First-principles data

| crystal | space group | case | method | cell volume per atom [Å³/atom] | observed |
|---|---|---|---|---|---|
| K2O6BrCl | R3m | - | DFT (PBEsol) | 16.8 | - |
| HfZrNb2O8 | P-4m2 | +3% biaxial strain in the (001) plane | DFT (PBE) | 11.6 | - |
| orthorhombic CdGdK$_{2}$Sb$_{2}$ | Pmc2$_{1}$ | - | PBE+U | 32.2 | - |
| hexagonal AsZr | P6$_{3}$/mmc | starting from the NiAs-type structure | DFT (PBE) | 21.0 | - |
| Ga3AlAs4 | Cm | +1.5% uniaxial strain along [001] | GFN1-xTB (tight binding) | 23.5 | - |
| Ge2Sn3SiN8 | Pm | - | DFT (PBE) | 14.5 | - |
| monoclinic C$_{2}$HfMoN$_{2}$Zr$_{2}$ | Cm | - | r2SCAN meta-GGA | 12.4 | - |
| γ-AlTi | P4/mmm | biaxially strained by +2.4% in the (100) plane | r2SCAN meta-GGA | 16.6 | - |
| trigonal MoS$_{3}$SeSn | P3m1 | - | rev-vdW-DF2 | 21.1 | - |
| monoclinic NaS$_{2}$V | C2/m | biaxially strained by +1.5% in the (001) plane | MACE-MPA-0 (machine-learned potential) | 18.3 | unstrained NaS2V (R3m): volume = 16.98 Å³/atom (diffraction) |
| PtCu5 | Cmmm | -2% uniaxial strain along [001] | DFT (PBEsol) | 12.1 | - |
| tetragonal AsIn$_{4}$P$_{2}$Sb | P$\bar{4}$m2 | biaxially strained by -1.5% in the (001) plane | PBE+D3(BJ) | 28.4 | - |
| hexagonal CoPdSi | P$\bar{6}$2m | without spin polarization | DFT (PBEsol) | 12.2 | - |
| SiTi | Fm-3m | - | DFT (PBE) | 16.5 | - |
| orthorhombic Ge$_{3}$SSe$_{2}$ | Immm | - | PET-MAD-S 1.6 (machine-learned potential) | 21.6 | - |
| rhombohedral Hf$_{8}$O$_{13}$ | R$\bar{3}$ | - | DFT (PBE) | 14.1 | - |
| Sn2GeTe3 | P-3m1 | -1% biaxial strain in the (0001) plane | MACE-MPA-0 (machine-learned potential) | 30.4 | - |
| rhombohedral AlGa$_{3}$O$_{6}$ | R3 | biaxially strained by +2% in the (0001) plane | DFT (PBE) | 10.0 | - |
| rhombohedral Hf$_{2}$NiRuSi$_{2}$ | R$\bar{3}$m | P = 1.5 GPa | PET-OMat-S (machine-learned potential) | 17.2 | - |
| Ta | Im-3m | - | PW91 | 18.3 | volume = 18.06 Å³/atom (diffraction) |
| monoclinic CO$_{8}$Si$_{2}$Sn | C2 | P = 2 GPa | SevenNet-l3i5 (machine-learned potential) | 12.1 | - |
| tetragonal MoO$_{6}$W | P4cc | biaxially strained by -0.8% in the (001) plane | DFT-LDA | 12.5 | - |
| orthorhombic MoN$_{3}$Zr$_{2}$ | Immm | P = 12 GPa | DFT (PBE) | 11.0 | - |
| orthorhombic AuB$_{2}$Co | Amm2 | - | DFT (PBEsol) | 9.8 | - |